Computed values

- NaSn4 (I4/m): DFT-r2SCAN mass per unit volume 5.84 g/cm3, atomization energy per atom 2.82 eV per atom, DOS at E_F 0.343 per eV per atom
- LiYIn2 (Fm-3m): DFT-r2SCAN mass per unit volume 5.72 g/cm3, energy relative to the most stable decomposition products 59 meV per atom, atomization energy per atom 3.10 eV per atom, DOS at E_F 0.30 per eV per atom
- YSnAs2 (P4/mmm): r2SCAN+rVV10 magnetic moment per atom 0.00 μB per atom
- Mg4Te3S (Pmm2): DFT-HSE06 calculated VBM–CBM gap 2.66 eV
- HfTiRu2 (P4/mmm): DFT-r2SCAN mass per unit volume 11.37 g/cm3, energy relative to the most stable decomposition products 30 meV per atom, atomization energy per atom 6.73 eV per atom, DOS at E_F 0.19 per eV per atom
- claudetite (As2O3) (P21/c): HSE06+D3, of the electrons alone, at long wavelengths birefringence 0.112, optical refractive index 1.906; vs expt.: size of the birefringence 0.14 (claudetite, greatest minus least index), refractive index 1.92 (claudetite)
- CsBeNbO4 (F-43m): DFT-r2SCAN calculated VBM–CBM gap 4.96 eV
- ScCo2B2C (I4/mmm): DFT-r2SCAN volume 9.9 A^3/atom
- Na2PtCl6 (P21/c): r2SCAN+rVV10 volume 22.5 A^3/atom
- HgSbAsS4 (P1): r2SCAN+rVV10 formation enthalpy -0.21 eV per atom
- RbZn2BO4 (P-62c): a learned potential, which relaxed it where DFT didn't MLIP equilibrium volume V_0 14.29 A^3/atom, formation energy after relaxation with a machine-learned potential only -2.116 eV per atom, MLIP E_hull (MLIP-relaxed structure) 61 meV per atom
- Li7Sr4Pt4Al8 (R-3m): DFT-r2SCAN mass per unit volume 4.64 g/cm3, atomization energy per atom 3.63 eV per atom
- CsCl-type LaIn (Pm-3m): DFT-r2SCAN mass per unit volume 6.80 g/cm3, atomization energy per atom 3.81 eV per atom, DOS at E_F 0.42 per eV per atom
- Li6CaMg2O6 (R-3): DFT-r2SCAN volume 9.1 A^3/atom
- MoO2(OH) (P1): DFT-r2SCAN high-frequency dielectric constant ε_∞ 5.70
- CaBi2Br2 (R-3m): rev-vdW-DF2 calculated minimum direct band gap 0.44 eV
- Rb2PtH3I3 (P31m): DFT-HSE06 calculated VBM–CBM gap 4.09 eV
- Rb3BAs2 (C2/c): r2SCAN+rVV10 volume 33.9 A^3/atom; vs expt.: volume 34.62 Å³/atom (diffraction)
- RuPdP6 (C2/m): DFT-r2SCAN volume 16.5 A^3/atom
- CaHgSn (P63mc): DFT-r2SCAN formation enthalpy -0.60 eV per atom
- Zn6Ge3Se5S7 (P2221): r2SCAN with independent particles and HSE06's gap, where absorption reaches 1 per μm threshold energy hν for an absorption coefficient of 1 per micron 2.60 eV
- Li4SrP2 (R-3m), temperature: 600, bands: hse06, doping: 20: Boltzmann transport at a constant relaxation time (r2SCAN's bands fitted to HSE06's, with spin-orbit coupling) constant-relaxation-time thermoelectric power for 10²⁰ holes/cm³ at 600 K 218 μV K⁻¹, transport effective mass of holes for p = 10²⁰ cm⁻³ at 600 K 0.70 m_e, complexity factor (p-type, 10²⁰ carriers/cm³, 600 K) 2.3, peak thermoelectric power factor (PF) for holes at 600 K with a constant relaxation time of 10 fs 22.1 μW/(cm K²), maximum p-type power factor along the best axis at 600 K (τ = 10 fs) 28.5 μW/(cm K²), p-type power factor anisotropy at 600 K (best-axis peak over worst-axis value at the same doping) 3.1
- CsCu3O2 (P-3m1), temperature: 300, bands: hse06, carriers: holes, doping: 19: phonons at Γ and the response to a field (r2SCAN) total (electronic + ionic) dielectric constant passed to AMSET 8.0, polar phonon effective energy ħω_eff 10 meV
- LiIn5Te8 (P-42m): DFT-HSE06 calculated VBM–CBM gap 1.38 eV
- Zr2TlC (P63/mmc): DFT-PBEsol resistivity ρ at 300 K 14.0 μΩ cm
- SrUO4 (R-3m): a fit to the RPA's screening (on r2SCAN's bands) inverse screening length 1.42 Å⁻¹
- CsF3 (Cmcm): DFT-r2SCAN calculated VBM–CBM gap 2.65 eV
- HfNb2C3 (P-3m1): DFT-PBEsol volume 11.4 A^3/atom
- Na3VSeS3 (Cmc21): r2SCAN+rVV10 mass per unit volume 2.77 g/cm3, energy relative to the most stable decomposition products 17 meV per atom, atomization energy per atom 3.72 eV per atom
- SrGeC3 (P6/mmm): DFT-r2SCAN volume 15.2 A^3/atom
- KSb(PO4)2 (R-3): DFT-HSE06 calculated VBM–CBM gap 5.22 eV
- Cd2SbI (P41212): r2SCAN+rVV10 mass per unit volume 4.96 g/cm3, energy relative to the most stable decomposition products 77 meV per atom, atomization energy per atom 1.97 eV per atom